Computed values

1. Ba2CoOsO6 [P4/mmm, no. 123], P4/mmm order with 33% unlike pairs: HSE06 computed band gap E_g 0.00 eV
2. Cs2NiF5 [P4/mmm, no. 123]: r²SCAN Debye temperature Θ_D from the average sound velocity 229.5 K
3. Zn2In2GaGe [P1, no. 1], +1.6% biaxial strain in the (001) plane, other dimensions held: PBEsol electronic density of states near the Fermi level (within about 0.2 eV) 0.339 states/eV per atom, strain energy per atom 4.243 meV per atom, average in-plane stress (σ_xx + σ_yy)/2 (tensile > 0) 2.075 GPa
4. Al3BP4 [R3m]: rMGGAC (remark: doubtful) electron effective mass 0.38 mₑ
5. CaPdGa [P2_1/c, no. 14], +2% biaxial strain in the (100) plane: HSE06 electronic density of states near the Fermi level (within about 0.4 eV) 0.306 states/eV per atom
6. Y5Nb2O12 [C2/m], -1% biaxial strain in the (001) plane: PBEsol+DMFT largest long-lived d-shell local moment in the paramagnetic state 0.086 μB, maximum equal-time d-shell moment 1.413 μB, quasiparticle mass enhancement 1.161
7. SrNb2O5 [Cmmm]: MACE-MPA-0 (machine-learned potential) mean atomic volume 13.0 Å³/atom
8. Ag2CuIn [P4/mmm, no. 123]: MACE-MPA-0 (machine-learned potential) mean atomic volume 17.5 Å³/atom
9. IrAuS4 [P2/m, no. 10], +2.25% biaxial strain in the (001) plane, other dimensions held: TASK electron effective mass 0.54 mₑ
10. Zr3S2Se2Te2 [P3m1]: r²SCAN+D3(BJ) theoretical density 5.266 g/cc, mean nearest-neighbor separation 2.679 Å, unit-cell edge length a 3.804 Å, cell length c 18.90 Å, mean bond length between the Zr site and its 6 nearest neighbours 2.720 Å
11. SNF3 [Pnma, no. 62]: v2-sregTM electron effective mass 0.77 mₑ
12. 21R-SiC, at 8 GPa: r²SCAN hole conductivity effective mass (directional harmonic mean) 0.619 mₑ; vs experimental value: SiC (α, P63mc) at ambient pressure: hole mass 1 m_e (weighted average)
13. C30H12O4 [P-1], at 8 GPa: HSE06+D3 computed band gap E_g 1.59 eV; vs experimental value: C30H12O4 (P-1): optical gap 2.2 eV (film, UV-vis absorption onset)
14. WPbO4 [P2_13, no. 198]: r²SCAN+rVV10 electron effective mass 2.99 mₑ
15. MnFe2CoNi [Fmm2, no. 42], +2% uniaxial strain along [010], other dimensions held: HSE12s total magnetic moment per atom 2.50 μ_B/atom
16. CaCN2 [P63/mmc]: r²SCAN elastic constant C13 55.76 GPa, elastic constant C33 218.5 GPa, elastic constant C44 4.66 GPa, Hill-averaged Poisson ratio 0.389
17. Zr3Co4Ge2Si2 [Immm, no. 71]: HSE06 mean atomic volume 14.2 Å³/atom
18. CaV2O6 [P-31m]: MACE-MPA-0 (machine-learned potential) mean atomic volume 12.5 Å³/atom
19. Ca2HfTiO6 [I4/m, no. 87], at 6 GPa: HSE06 mean atomic volume 11.6 Å³/atom
20. Ti2Ni5 [R-3m]: EAM (force field) mean atomic volume 13.1 Å³/atom
21. Cs3K2AgSb2 [R-3m], -2.4% biaxial strain in the (10-10) plane: r²SCAN computed band gap E_g 1.62 eV
22. Mn5CoSn6 [Immm, no. 71]: r²SCAN total magnetic moment per atom 1.09 μ_B/atom
23. Ca3Ga [P4/mmm, no. 123]: PBEsol (remark: without LO-TO splitting) highest Γ-point phonon frequency 165 cm-1
24. HfTiNbN3 [P3m1, no. 156]: HSE06 electronic density of states near the Fermi level (within about 0.2 eV) 0.305 states/eV per atom
25. BeHgSn2As4 [I-4, no. 82]: PBEsol formation energy from the elements -0.06 eV atom⁻¹
26. Na2PbI4 [Imma, no. 74]: PET-OMat-S (machine-learned potential) modulus of rigidity (Hill average) 8.97 GPa, Hill-averaged Young's modulus 22.37 GPa, Hill-averaged Poisson ratio 0.246, polycrystalline longitudinal elastic wave velocity v_l 2.424 km s⁻¹, speed of sound (shear waves, polycrystal) 1.407 km s⁻¹, Debye temperature Θ_D from the average sound velocity 136.1 K
27. Ca2LaInS4 [P2/m], +2.4% biaxial strain in the (001) plane, other dimensions held: PBEsol computed band gap E_g 0.00 eV
28. Rb2CuAuCl2Br4 [I4/mmm, no. 139]: r²SCAN hole conductivity effective mass (directional harmonic mean) 0.261 mₑ
29. Al2B4As3PSb2 [Cm], -1.5% uniaxial strain along [010]: HSE06 computed minimum direct energy gap 1.121 eV, hole conductivity effective mass (directional harmonic mean) 0.267 mₑ, strain energy per atom 2.451 meV per atom, longitudinal stress in uniaxial tension (+) or compression (−) -2.990 GPa
30. Ta6MoW4Cu [Imm2]: BEEF-vdW mean atomic volume 16.9 Å³/atom
31. TaPt2S2Se4 [P3m1], +1% uniaxial strain along [11-20]: rev-vdW-DF2 electronic density of states near the Fermi level (within about 0.2 eV) 0.293 states/eV per atom, strain energy per atom 0.734 meV per atom, longitudinal stress in uniaxial tension (+) or compression (−) 1.093 GPa
32. ilmenite-type CuVO3 [R-3, no. 148], +4.5% uniaxial strain along [0001], other dimensions held: HSE06 computed minimum direct energy gap 1.588 eV